DFT results

formula, symmetry, method, remark, result, expt.
Al1 Pt1 Ti1, "P63/mmc, No. 194", r2SCAN meta-GGA, -, maximum magnetic moment on an individual atom 0.40 Bohr magnetons; saturation magnetisation μ_0M_s 0.00 T; abs((N_↑ − N_↓)/(N_↑ + N_↓)) at EF 0.00 %; E(lowest non-FM order) − E(FM) -5 meV per magnetic atom, -
O4 Pt1 V1, "I41md, No. 109", r2SCAN+U+rVV10, -, maximum magnetic moment on an individual atom 0.87 Bohr magnetons; saturation magnetisation μ_0M_s 0.00 T; E(lowest non-FM order) − E(FM) -4 meV per magnetic atom, -
As32 Be16 Re1 Sn15, "P-4, No. 81", r2SCANh, the magnetic order is undecided, maximum magnetic moment on an individual atom 0.59 Bohr magnetons; saturation magnetisation μ_0M_s 0.01 T, -
Mn1 Mo8 O32 Zr7, "P1, No. 1", r2SCAN+U, -, maximum magnetic moment on an individual atom 3.65 Bohr magnetons; saturation magnetisation μ_0M_s 0.43 T; E(lowest non-FM order) − E(FM) 3 meV per magnetic atom, -
Fe3 Ti5, "P4/mmm, No. 123", r2SCAN meta-GGA, the magnetic order is undecided, maximum magnetic moment on an individual atom 0.64 Bohr magnetons; saturation magnetisation μ_0M_s 0.04 T; abs((N_↑ − N_↓)/(N_↑ + N_↓)) at EF 9 %; E(lowest non-FM order) − E(FM) 1 meV per magnetic atom, -
Fe1 Ga2 Mn1, "Pmmm, No. 47", r2SCAN meta-GGA, -, maximum magnetic moment on an individual atom 3.36 Bohr magnetons; saturation magnetisation μ_0M_s 0.00 T; abs((N_↑ − N_↓)/(N_↑ + N_↓)) at EF 0.00 %; E(lowest non-FM order) − E(FM) -73 meV per magnetic atom, -
Mn1 Pt1 Sb6, "C2/m, No. 12", r2SCAN meta-GGA, -, maximum magnetic moment on an individual atom 3.41 Bohr magnetons; saturation magnetisation μ_0M_s 0.00 T; abs((N_↑ − N_↓)/(N_↑ + N_↓)) at EF 0.00 %; E(lowest non-FM order) − E(FM) -121 meV per magnetic atom, -
Fe1 In2, "P4/mmm, No. 123", r2SCAN meta-GGA, -, maximum magnetic moment on an individual atom 2.75 Bohr magnetons; saturation magnetisation μ_0M_s 0.00 T; abs((N_↑ − N_↓)/(N_↑ + N_↓)) at EF 0.00 %; E(lowest non-FM order) − E(FM) -63 meV per magnetic atom, -
Cr7 Mn1 O48 Sb8 Sr16, "I4/m, No. 87", r2SCAN+U, the magnetic order is undecided, maximum magnetic moment on an individual atom 3.37 Bohr magnetons; saturation magnetisation μ_0M_s 0.01 T; E(lowest non-FM order) − E(FM) -1 meV per magnetic atom, -
Li7 O16 W5, "P1, No. 1", r2SCAN+U, -, maximum magnetic moment on an individual atom 0.31 Bohr magnetons; saturation magnetisation μ_0M_s 0.00 T; E(lowest non-FM order) − E(FM) -1 meV per magnetic atom, -
In1 O5 V2, "Cmcm, No. 63", r2SCAN meta-GGA, the magnetic order is undecided, maximum magnetic moment on an individual atom 1.14 Bohr magnetons; saturation magnetisation μ_0M_s 0.36 T; abs((N_↑ − N_↓)/(N_↑ + N_↓)) at EF 100 %; E(lowest non-FM order) − E(FM) 2 meV per magnetic atom, -
Cu2 Mn1 Sn1, "Fm-3m, No. 225", r2SCAN meta-GGA, -, maximum magnetic moment on an individual atom 3.99 Bohr magnetons; saturation magnetisation μ_0M_s 0.81 T; abs((N_↑ − N_↓)/(N_↑ + N_↓)) at EF 21 %; E(lowest non-FM order) − E(FM) 102 meV per magnetic atom, "ordered moment 4.1 μB (Heusler, for Mn), saturation moment per atom 1.028 μB (saturation magnetisation)"
Bi8 Ca8 Se32 Ti1 Y7, "C2/m, No. 12", HSEsol, the magnetic order is undecided, maximum magnetic moment on an individual atom 0.86 Bohr magnetons; saturation magnetisation μ_0M_s 0.01 T, -
F6 Ni1 Tl1, "R-3, No. 148", r2SCAN+rVV10, -, maximum magnetic moment on an individual atom 2.18 Bohr magnetons; saturation magnetisation μ_0M_s 0.00 T; E(lowest non-FM order) − E(FM) -6 meV per magnetic atom, -
P64 Sb1 V15, "C2, No. 5", r2SCAN meta-GGA, -, maximum magnetic moment on an individual atom 1.72 Bohr magnetons; saturation magnetisation μ_0M_s 0.00 T, -
O16 Rh3 Ru1 Sr8, "I-4, No. 82", r2SCAN meta-GGA, the magnetic order is undecided, maximum magnetic moment on an individual atom 1.39 Bohr magnetons; saturation magnetisation μ_0M_s 0.15 T; abs((N_↑ − N_↓)/(N_↑ + N_↓)) at EF 56 %; E(lowest non-FM order) − E(FM) -1 meV per magnetic atom, -